{"formula": "Ba2TeH2", "sg": "P-3m1", "case": "at 8 GPa", "xc": "BLYP", "remark": "without LO-TO splitting", "highest zone-center phonon [cm-1]": 864}
{"formula": "ordered Ta0.5Nb0.5PO5", "sg": "Amm2, No. 38", "xc": "r2SCAN", "remark": "without LO-TO splitting", "highest zone-center phonon [cm-1]": 1102}
{"formula": "CaSiTeO6", "sg": "P-6c2, No. 188", "xc": "r2SCAN", "remark": "without LO-TO splitting", "highest zone-center phonon [cm-1]": 827}
{"formula": "BaTiF6 (barium hexafluorotitanate)", "sg": "Fm-3m, No. 225", "xc": "r2SCAN", "remark": "without LO-TO splitting", "highest zone-center phonon [cm-1]": 631}
{"formula": "MgCu4In", "sg": "F-43m, No. 216", "xc": "PET-OMat-S (machine-learned potential)", "remark": "without LO-TO splitting", "highest zone-center phonon [cm-1]": 299}
{"formula": "Ge5SnS5Te", "sg": "P3m1", "case": "-1.2% biaxial strain in the (0001) plane", "xc": "rVV10", "remark": "without LO-TO splitting", "highest zone-center phonon [cm-1]": 289}
{"formula": "KLiO", "sg": "F-43m, No. 216", "xc": "r2SCAN", "remark": "without LO-TO splitting", "highest zone-center phonon [cm-1]": 311}
{"formula": "RbTlSe", "sg": "R3m, No. 160", "case": "same cell size and shape as RbTlS", "xc": "PBEsol", "remark": "without LO-TO splitting", "highest zone-center phonon [cm-1]": 150}
{"formula": "TiCr2SiC4", "sg": "P3m1, No. 156", "xc": "HSE06", "remark": "doubtful; without LO-TO splitting", "highest zone-center phonon [cm-1]": 788}
{"formula": "BeZn4Se3Te2", "sg": "Imm2, No. 44", "xc": "PBEsol", "remark": "without LO-TO splitting", "highest zone-center phonon [cm-1]": 481}
{"formula": "InSbO4 (indium antimonate)", "sg": "F-43m, No. 216", "xc": "PBEsol", "remark": "without LO-TO splitting", "highest zone-center phonon [cm-1]": 929}
{"formula": "MgTiIrRh", "sg": "F-43m, No. 216", "xc": "HSE06", "remark": "without LO-TO splitting", "highest zone-center phonon [cm-1]": 350}
{"formula": "Cr2MoFe", "sg": "Fm-3m", "xc": "PBEsol", "remark": "not the ground state; without LO-TO splitting", "highest zone-center phonon [cm-1]": 247}
{"formula": "ScSbSe", "sg": "P4/nmm", "case": "+4.5% uniaxial strain along [001], other dimensions held", "xc": "HSE06", "remark": "without LO-TO splitting", "highest zone-center phonon [cm-1]": 250}
{"formula": "monteponite (cadmium oxide)", "xc": "rev-vdW-DF2", "remark": "without LO-TO splitting", "highest zone-center phonon [cm-1]": 250, "experiment": "highest zone-centre phonon = 262 cm⁻¹ (rocksalt, infrared measurements)"}
{"formula": "cubic BaMoO3", "case": "uniaxial strain ε = -0.5% along [001]", "xc": "HSE12s", "remark": "without LO-TO splitting", "highest zone-center phonon [cm-1]": 564}
{"formula": "KAgZrF6", "sg": "P312, No. 149", "case": "under an applied pressure of 20 GPa", "xc": "r2SCAN", "remark": "without LO-TO splitting", "highest zone-center phonon [cm-1]": 628}
{"formula": "ZnSc2O", "sg": "R3m", "case": "on the lattice of MgSc2O", "xc": "HSE06", "remark": "without LO-TO splitting", "highest zone-center phonon [cm-1]": 371}
{"formula": "NbMoB2", "sg": "Amm2, No. 38", "xc": "PBEsol", "remark": "without LO-TO splitting", "highest zone-center phonon [cm-1]": 660}
{"formula": "Pb3GeSi6", "sg": "R3m", "case": "on the lattice of Sn3GeSi6", "xc": "PET-OMat-S (machine-learned potential)", "remark": "without LO-TO splitting", "highest zone-center phonon [cm-1]": 463}
{"formula": "LaCu2Ga", "sg": "R-3m, No. 166", "xc": "HSE06", "remark": "without LO-TO splitting", "highest zone-center phonon [cm-1]": 198}
{"formula": "Nb3ZrS5Te3", "sg": "P3m1", "xc": "rVV10", "remark": "without LO-TO splitting", "highest zone-center phonon [cm-1]": 345}
{"formula": "Pt2SSe", "sg": "P-4m2", "case": "-1% uniaxial strain along [110]", "xc": "PBEsol", "remark": "without LO-TO splitting", "highest zone-center phonon [cm-1]": 433}
{"formula": "CuScAl4O8", "sg": "R3m, No. 160", "xc": "HSE06", "remark": "without LO-TO splitting", "highest zone-center phonon [cm-1]": 770}